First-principles data

Q: What does r2SCAN meta-GGA give for a (100) slab of calcium manganese iron silicide (CaMnFeSi$_2$) [No. 119] (3.8 Å film)?
A: The average nearest-neighbour interatomic distance is 2.478 Å, the extent of the slab's atomic coordinates along the surface normal is 2.817 Å and the smallest interatomic separation is 2.278 Å.

Q: What does r2SCAN+SOC give for the (100) surface of LuCuAs2 [P4/nmm] (5.7 Å film)?
A: The density of states within about 0.2 eV of the Fermi energy is 0.473 states/eV per atom.

Task: estimate the HSE06 hybrid DFT result for a (100)-oriented TlNa$_2$PO$_4$ surface [No. 121] (5.6 Å film).
Answer: electron affinity 1.95 eV

Q: What does r2SCAN meta-GGA give for LaY3AgAu [I4/mmm]?
A: The longitudinal sound velocity v$_l$ (polycrystalline) is 3.450 km s⁻¹, the polycrystalline transverse sound velocity is 1.879 km s⁻¹ and the Debye characteristic temperature from elastic data is 206.5 K.

Task: estimate the r2SCAN+D3(BJ) result for a V$_{\mathrm{Zr}}^{×}$ center (site 2 of 2) in TiZr$_2$SiO$_8$ [No. 35] (48-atom cell, from the pure elements) (remark: doubtful).
Answer: formation enthalpy 15.72 eV

Q: What does HSEsol give for CrMoAsP$_3$ [No. 8]?
A: The cell volume per atom is 13.6 Å^3/atom.

Q: What does DFT-LDA give for a (010)-oriented YHOSe surface [No. 11] (11.8 Å film)?
A: The electron affinity is 2.78 eV.

Task: estimate the DFT (PBEsol) result for a (110) slab of Ba-Mg-La compound Ba$_3$Mg$_4$La [No. 123] (8.8 Å film).
Answer: density of states within about 0.2 eV of the Fermi energy 1.288 states/eV per atom

Q: What does DFT (PBEsol) give for a Mo$_{\mathrm{Zr}}$ center in zirconium ruthenium carbide (ZrRu$_3$C) [No. 221] (1 in 8)?
A: The density of states within about 0.4 eV of the Fermi energy is 0.375 states/eV per atom.

Q: What does optB86b-vdW give for a (11$\bar{2}$0) slab of scandium hafnium phosphide (ScHfP$_2$) [No. 166] (12.9 Å film)?
A: The density of states within about 0.2 eV of the Fermi energy is 0.458 states/eV per atom.

Q: What does DFT (PBEsol) give for a (010) slab of magnesium gallium germanide (Mg$_2$GaGe) [No. 11] (7.9 Å film)?
A: The electron work function is 4.19 eV.

Q: What does BEEF-vdW give for a V$_{\mathrm{S}}^{×}$ center (site 3 of 5) in Pb$_{10}$S$_9$Se [No. 12] (40-atom cell, from the pure elements) (remark: doubtful: it includes the strain energy of another functional's geometry)?
A: The formation enthalpy is 2.21 eV.

Q: What does r2SCAN+D3(BJ) give for an ultrathin sheet of ScSbSe$_2$Te [No. 8] (2 layers)?
A: The average nearest-neighbour interatomic distance is 2.754 Å, the out-of-plane distance between the outermost atoms is 16.68 Å and the mean interlayer spacing ⟨d⟩ is 9.872 Å.

Task: estimate the HSE06 hybrid DFT result for a (100) slab of titanium telluride (Ti$_5$Te) [No. 65] (4.0 Å film).
Answer: electron work function 3.85 eV

Q: What does r2SCAN meta-GGA give for Zr2TiZn3 [P4/mmm]?
A: The density of states within about 0.2 eV of the Fermi energy is 0.303 states/eV per atom.

Q: What does HSE06+D3 give for an ultrathin sheet of MoWS$_2$Se$_2$ [No. 10] (2 layers)?
A: The calculated E$_{gap}$ is 1.72 eV.
Measurements on MoWS2Se2 (alloy, P63/mmc) find an optical gap of 1.74 eV (nanostructure, UV-Vis absorbance).

Task: estimate the r2SCAN meta-GGA result for a (110) slab of Cr-Pd compound CrPd$_4$ [No. 87] (8.6 Å film) (remark: not the ground state).
Answer: magnetic moment per atom 0.68 μ_B/atom

Q: What does rVV10 give for an ultrathin sheet of SnGeS$_3$ [No. 14] (2 layers)?
A: The electron affinity is 4.34 eV.

Task: estimate the HSE06 hybrid DFT result for α-PbO [P4/nmm].
Answer: calculated largest energy gap near the Fermi level 1.886 eV and calculated E$_{gap}$ (HOMO-LUMO) 1.886 eV
In the lab, PbO (P4/nmm) shows a band gap of 1.9 eV (tetragonal alpha-PbO, optical measurement).

Task: estimate the r2SCAN meta-GGA result for a (100) slab of Sr-Ru-Sn compound SrRuSn$_3$ [No. 107] (7.2 Å film).
Answer: electron work function 3.94 eV

Task: estimate the DFT (PBEsol) result for AlKSTe [No. 24].
Answer: cell volume per atom 30.2 Å^3/atom

Q: What does r2SCAN+rVV10 give for a (110) slab of Mo-Rh-Zn compound MoRh$_2$Zn [No. 123] (3.9 Å film) (remark: doubtful: it includes the strain energy of another functional's geometry)?
A: The E$_{surf}$ is 2.74 J/m^2.

Task: estimate the optPBE-vdW result for hafnium tantalum niobium carbide (HfTaNbC$_3$) [No. 156].
Answer: density of states within about 0.4 eV of the Fermi energy 0.413 states/eV per atom

Task: estimate the DFT (PBEsol) result for a Na$_{\mathrm{Ca}}$ center (site 3 of 3) in wollastonite-type calcium metagermanate (1 in 6).
Answer: M$_{tot}$ per cell 1 Bohr magnetons and maximum local spin moment 0.255 Bohr magnetons

Task: estimate the BLYP result for an Al$_{\mathrm{Ag}}^{×}$ center in La-Ag-Al compound LaAg$_2$Al$_3$ [No. 191] (36-atom cell).
Answer: density of states within about 0.4 eV of the Fermi energy 0.366 states/eV per atom

Task: estimate the HISS result for an ultrathin sheet of GeAsSe [No. 12] (3 layers).
Answer: electron affinity 3.98 eV

Q: What does PET-OMAD-S (machine-learned potential) give for a V$_{\mathrm{Zn}}^{×}$ center in Ba-Zn-Ga compound BaZnGa [No. 194] (24-atom cell, from the pure elements)?
A: The formation enthalpy is 0.82 eV.

Task: estimate the HSE06 hybrid DFT result for Al substituting for In in Ni3In [P63/mmc] (1 in 6) (remark: doubtful: it includes the strain energy of another functional's geometry).
Answer: substitutional energy -0.93 eV

Task: estimate the r2SCAN meta-GGA result for BaSr2Au3In9 [Fmm2].
Answer: ΔE$_f$ -0.58 eV/atom

Task: estimate the r2SCAN meta-GGA result for Zr3AuC [Cmcm].
Answer: density of states within about 0.4 eV of the Fermi energy 0.605 states/eV per atom

Q: What does r2SCAN+SOC give for USSe [No. 62]?
A: The density of states within about 0.4 eV of the Fermi energy is 0.732 states/eV per atom, the maximum local spin moment is 1.993 Bohr magnetons and the magnitude of the largest atomic orbital magnetic moment is 1.240 Bohr magnetons.

Task: estimate the PET-OMAD-S (machine-learned potential) result for a (110) slab of Ag-In compound AgIn$_4$ [No. 87] (4.9 Å film).
Answer: E$_{surf}$ 0.49 J/m^2